HSE run on FePdF5 (Pnna) finished: calculated minimum vertical gap between the valence and conduction bands = 3.97 eV
HSE run on rhombohedral Mg4P2Te (R3m) finished: calculated minimum vertical gap between the valence and conduction bands = 1.78 eV, density = 2.92 g cm⁻³, energy above the convex hull of competing phases = 93 meV/atom
HSE run on orthorhombic CaSb4Sr4 (Cmce) finished: calculated minimum vertical gap between the valence and conduction bands = 0.91 eV
HSE run on Pd2Se3S (P21) finished: calculated minimum vertical gap between the valence and conduction bands = 1.40 eV
r²SCAN+rVV10 run on tetragonal CuFe2LiSe4 (I-4) finished: calculated minimum vertical gap between the valence and conduction bands = 0.74 eV
r²SCAN+U run on monoclinic Fe2NaO3 (P2) finished: calculated minimum vertical gap between the valence and conduction bands = 0.96 eV
HSE run on cotunnite-type barium bromide chloride finished: calculated minimum vertical gap between the valence and conduction bands = 6.03 eV
HSE06+D3 run on triclinic Ag3AsHgO4 (P1) finished: calculated minimum vertical gap between the valence and conduction bands = 2.43 eV, density = 8.11 g cm⁻³, energy above the convex hull of competing phases = -8 meV/atom
HSE run on Li7Bi2S2Br9 (I4/mmm) finished: calculated minimum vertical gap between the valence and conduction bands = 1.37 eV
r²SCAN+U run on LaCoO3 (Imma) finished: calculated minimum vertical gap between the valence and conduction bands = 1.50 eV; vs measured: LaCoO3 (perovskite, R-3c): band gap 0.5 eV (low-spin state, t2g to eg gap)
HSE run on rhombohedral Br5Re3S2 (R3) finished: calculated minimum vertical gap between the valence and conduction bands = 2.88 eV
HSE run on trigonal KNbNi2O6 (P312) finished: calculated minimum vertical gap between the valence and conduction bands = 2.82 eV
HSE run on monoclinic MgP4Si2Zn (Pc) finished: calculated minimum vertical gap between the valence and conduction bands = 2.38 eV
HSEsol run on cubic perovskite CsF3Hg finished: calculated minimum vertical gap between the valence and conduction bands = 4.90 eV, calculated band gap in the presence of spin-orbit coupling = 2.17 eV, density = 6.92 g cm⁻³, energy above the convex hull of competing phases = -15 meV/atom
HSE run on tetradymite-type Sb2SeTe2 finished: calculated minimum vertical gap between the valence and conduction bands = 0.39 eV; vs measured: band gap 0.34 eV (296 K, optical transmission)
r²SCAN+rVV10 run on rhombohedral CuI3O9 (R-3) finished: calculated minimum vertical gap between the valence and conduction bands = 1.25 eV